formula & symmetry & theory & elastic constant C44 [GPa] & Poisson's ratio (Hill average) & longitudinal speed of sound in a polycrystal [km/s] & transverse speed of sound in a polycrystal [km/s] & elastic Debye temperature [K] & observed \\
\hline
chalcopyrite silver gallium selenide & I$\bar{4}$2d & PET-MAD-S 1.6 (machine-learned potential) & 22.04 & 0.354 & 3.686 & 1.754 & 201.2 & C44 = 21.2 GPa (inelastic neutron scattering), Debye temperature = 156 K (chalcopyrite) \\